## Ag4LaY (space group F-43m, #216)
PET-OMAD-S (machine-learned potential) results
remark: without LO-TO splitting
highest optical phonon frequency at Γ: 189 cm^-1

## Ga2Ge2Sr (space group P-3m1, #164)
DFT (PBEsol) results
remark: without LO-TO splitting
highest optical phonon frequency at Γ: 223 cm^-1

## CaGa2S2Se2 (space group Cccm, #66), keeping the SrGa2S2Se2 lattice
HSE12 results
remark: without LO-TO splitting
highest optical phonon frequency at Γ: 378 cm^-1

## MoP2 (space group Cmc21), -1.5% uniaxial strain along [100]
HSE12s results
remark: without LO-TO splitting
highest optical phonon frequency at Γ: 567 cm^-1

## Al2As3In2Sb (space group R3m, #160), +3% [1-100] uniaxial strain, lateral dimensions fixed
SG4 results
remark: without LO-TO splitting
highest optical phonon frequency at Γ: 337 cm^-1

## GaMgNi2 (space group P4/mmm, #123), keeping the MgPd2Ga lattice
DFT (PBEsol) results
remark: without LO-TO splitting
highest optical phonon frequency at Γ: 269 cm^-1

## Rh2ZnIn (space group P4/mmm), -1% biaxial strain in the (110) plane
DFT (PBEsol) results
remark: without LO-TO splitting
highest optical phonon frequency at Γ: 224 cm^-1

## HfSe3TeV (space group P3m1, #156)
rVV10 results
remark: without LO-TO splitting
highest optical phonon frequency at Γ: 245 cm^-1

## Cs3Fr2H6Rb (space group Cm, #8)
DFT (PBEsol) results
remark: without LO-TO splitting
highest optical phonon frequency at Γ: 710 cm^-1

## Ni2In-type CaH2 (space group P63/mmc, #194), P63/mmc before relaxation
DFT (PBEsol) results
remark: without LO-TO splitting
highest optical phonon frequency at Γ: 1152 cm^-1

## Al3GaP3Sb (space group Amm2, #38)
DFT (PBEsol) results
remark: without LO-TO splitting
highest optical phonon frequency at Γ: 412 cm^-1

## As2Mo (space group C2/m, #12), +4.5% [001] uniaxial strain, lateral dimensions fixed
DFT (PBEsol) results
remark: without LO-TO splitting
highest optical phonon frequency at Γ: 291 cm^-1

## Ca3Cu2Zn2P4 (space group P-3m1)
WC results
remark: without LO-TO splitting
highest optical phonon frequency at Γ: 324 cm^-1

## FeCo2PdN (space group P4/mmm)
SevenNet-0 (machine-learned potential) results
remark: without LO-TO splitting
highest optical phonon frequency at Γ: 479 cm^-1

## Au2Ga2ScSr (space group P-3m1, #164)
HISS results
remark: without LO-TO splitting
highest optical phonon frequency at Γ: 231 cm^-1

## FeCo2Sb (space group I4/mmm), -0.5% biaxial strain in the (001) plane
DFT (PBEsol) results
remark: without LO-TO splitting
highest optical phonon frequency at Γ: 242 cm^-1

## alpha-Ti (space group P63/mmc, #194), +2.4% (10-10) biaxial strain
EAM (force field) results
remark: without LO-TO splitting
highest optical phonon frequency at Γ: 290 cm^-1

## Ag3AuTeSe (space group R3)
HSE06 hybrid DFT results
remark: without LO-TO splitting
highest optical phonon frequency at Γ: 201 cm^-1

## BiIn2O8Sb (space group Immm, #71)
MACE-MPA-0 (machine-learned potential) results
remark: without LO-TO splitting
highest optical phonon frequency at Γ: 666 cm^-1

## Al2GeMgN4 (space group Pm, #6)
DFT (PBEsol) results
remark: without LO-TO splitting
highest optical phonon frequency at Γ: 830 cm^-1

## ordered Mg0.2Cd0.8S (space group I-4, #82)
DFT (PBEsol) results
remark: without LO-TO splitting
highest optical phonon frequency at Γ: 337 cm^-1

## ScInGaAl (space group Pmmm)
DFT (PBEsol) results
remark: without LO-TO splitting
highest optical phonon frequency at Γ: 284 cm^-1

## SrSWO6 (space group P3)
r2SCAN meta-GGA results
remark: without LO-TO splitting
highest optical phonon frequency at Γ: 1010 cm^-1

## ordered MnIn0.5Al0.5 (space group P4/mmm, #123), keeping the Mn2InGa lattice
DFT (PBEsol) results
remark: without LO-TO splitting
highest optical phonon frequency at Γ: 331 cm^-1

## GaIr2Zn (space group P4/mmm, #123)
HSE06 hybrid DFT results
remark: without LO-TO splitting
highest optical phonon frequency at Γ: 254 cm^-1

## InVO4 (space group F-43m), on the lattice of InTaO4
HSE06 hybrid DFT results
remark: without LO-TO splitting
highest optical phonon frequency at Γ: 884 cm^-1
expt.: unstrained InVO4 (Cmcm): highest zone-centre phonon = 918 cm⁻¹ (Raman)

## SnGeSi4 (space group I-4m2)
GFN1-xTB (tight binding) results
remark: without LO-TO splitting
highest optical phonon frequency at Γ: 455 cm^-1

## ClCs3O4Te (space group P-43m, #215)
r2SCAN meta-GGA results
remark: without LO-TO splitting
highest optical phonon frequency at Γ: 774 cm^-1

## EuHO (space group R-3m, #166), -4.5% (0001) biaxial strain
PET-OMat-S (machine-learned potential) results
remark: without LO-TO splitting
highest optical phonon frequency at Γ: 896 cm^-1

## Rh2TaZr (space group P4/mmm, #123)
HISS results
remark: without LO-TO splitting
highest optical phonon frequency at Γ: 189 cm^-1

## I4InNaRb2 (space group P2/m, #10)
r2SCAN meta-GGA results
remark: without LO-TO splitting
highest optical phonon frequency at Γ: 112 cm^-1

## As5Ga5InSb (space group P3m1, #156)
GFN1-xTB (tight binding) results
remark: without LO-TO splitting
highest optical phonon frequency at Γ: 256 cm^-1